Computed values

HSE06 gives Ni₄Cu₄Zn (001) [#139] (film thickness 7.1 Å) (remark: doubtful: it includes the strain energy of another functional's geometry) an E_surf of 1.74 J m⁻².
PBEsol predicts that Ca3Pd2Au [Cmmm] has a B_0 of 61 GPa.
HSE06 gives a Zn-for-Mn substitution in MnFe₄ [#166] (site fraction 1/7) (remark: doubtful: it includes the strain energy of another functional's geometry) a substitution energy E_sub of -1.25 eV.
HSE06 gives NaOsO₃ (100) [#62] (film thickness 8.0 Å) a calculated band gap of 0.00 eV. When bulk NaOsO3 (Pnma) is measured, the band gap is 0.1 eV (extrapolated to 0 K, by optical conductivity).
PBEsol gives the (100) surface of TaV2Co5 [I4/mmm] (7.2 Å film) a density of states N(E) averaged over approximately E_F ± 0.2 eV of 1.455 states/eV per atom.
HSEsol predicts that a N-for-C substitution (site 2 of 3) in Zr₄Ta₂C₅ [#12] (site fraction 1/15) has a density of states N(E) averaged over approximately E_F ± 0.4 eV of 0.234 states/eV per atom.
PBEsol gives Zr₆VGa₂ (101̄0) [#189] (film thickness 6.5 Å) a density of states N(E) averaged over approximately E_F ± 0.2 eV of 1.543 states/eV per atom.
PBEsol predicts that AuSbS₂ [#2] has a conduction-band effective mass of 0.36 m₀.
LDA gives WVS₂Se₂ [#1] a density of states N(E) averaged over approximately E_F ± 0.4 eV of 0.540 states/eV per atom.
LDA gives ordered Hf₀.₂₅Ti₀.₇₅Se₂ [#164] (remark: doubtful: it includes the strain energy of another functional's geometry) a formation energy referenced to the P3̄m1 phases of HfSe₂ and TiSe₂ of 14.05 meV per atom.
r²SCANh predicts that Ca substituting for Mg in MgCdZnO3 [C2/m] (1 in 6) has a calculated widest band gap in the vicinity of the Fermi level of 2.120 eV and a calculated electronic gap between occupied and empty levels of 2.120 eV.
HSE06 gives AlBiO₃ [#12] a V/N of 12.2 Å3/atom.
r²SCAN+SOC predicts that MgAgCu₂ (100) [#139] (film thickness 7.7 Å) has a calculated band gap of 0.00 eV.
r²SCAN+SOC predicts that Al substituting for Si (next to 1 Ir, 4 Ni and 4 Pd) in IrPdNi2Si2 [P4mm] (1 in 8) has a density of states N(E) averaged over approximately E_F ± 0.4 eV of 0.443 states/eV per atom.
LDA gives the (001) surface of Y2PdGe [P21/m] (14.5 Å film) (remark: doubtful: it includes the strain energy of another functional's geometry) an E_surf of 1.39 J m⁻².
PBEsol+DMFT gives HfFePd₆ [#123] a maximum dynamically screened moment of a d shell in the paramagnetic state of 2.981 μB and a largest instantaneous d-shell moment m_inst of 3.084 μB.